When unstrained PdTe2 (P-3m1) is measured, the volume is 23.90 Å³/atom (113 K, diffraction).
Task: estimate the hybrid DFT (HSE06) result for 1T-palladium ditelluride (-2.25% [0001] uniaxial strain).
Answer: volume per atom 24.1 Å³/atom

Q: What does MACE-MPA-0 (machine-learned potential) give for orthorhombic NaTl3Br4 (sodium thallium bromide) (Cmmm)?
A: The volume per atom is 36.3 Å³/atom.

Task: estimate the optB86b-vdW result for HfZrZnAg (P4mm).
Answer: volume per atom 18.9 Å³/atom

Q: What does DFT (r2SCAN) give for rhombohedral Sn2Pb2SeTe3 (R3m)?
A: The volume per atom is 32.2 Å³/atom.

In the lab, unstrained SnO (P4/nmm) shows a volume of 17.46 Å³/atom (diffraction).
Q: What does r2SCAN+rVV10 give for orthorhombic SnO (tin monoxide) (Pmn21) ((001) in-plane biaxial strain of +1%)?
A: The volume per atom is 19.1 Å³/atom.

Q: What does SCAN give for rhombohedral NaAlSn2O6 (sodium aluminum tin oxide) (R3)?
A: The volume per atom is 11.1 Å³/atom.

Q: What does r2SCAN+SOC give for Hf2Ru6B (Fm-3m)?
A: The volume per atom is 14.2 Å³/atom.

Q: What does vdW-DF3-opt2 give for Hf2TaN3 (C2/m)?
A: The volume per atom is 11.2 Å³/atom.

Measurements on unstrained FeCr2S4 (Fd-3m) find a volume of 17.85 Å³/atom (diffraction).
Q: What does DFT (PBEsol) give for monoclinic FeCr2S4 (iron chromium sulfide) (C2/m) ((001) in-plane biaxial strain of -0.8%)?
A: The volume per atom is 12.7 Å³/atom.

Task: estimate the DFT (r2SCAN) result for rhombohedral Zn4SSeTe2 (R3m).
Answer: volume per atom 24.8 Å³/atom

Q: What does PET-OMAD-S (machine-learned potential) give for Ru4Al3Sn (Im-3m)?
A: The volume per atom is 14.0 Å³/atom.

Q: What does DFT (PBEsol) give for rhombohedral V-Ta compound VTa4 (R-3m)?
A: The volume per atom is 16.8 Å³/atom.